Calculated properties

* Cd2V2O7 [C2/m], -3.6% biaxial strain in the (001) plane: DFT (PBEsol) volume per atom 13.7 Å³ per atom [lab value: unstrained Cd2V2O7 (P-1): volume = 12.79 Å³/atom (296 K, diffraction)]
* GaSe, 2D sheet: DFT (PBEsol) lattice parameter a 3.739 Å, average nearest-neighbor distance 2.445 Å, distance between the outermost atomic planes 4.785 Å, shortest Ga–neighbor distance in the first coordination shell 2.431 Å, maximum distance from Ga to its first-shell neighbors 2.459 Å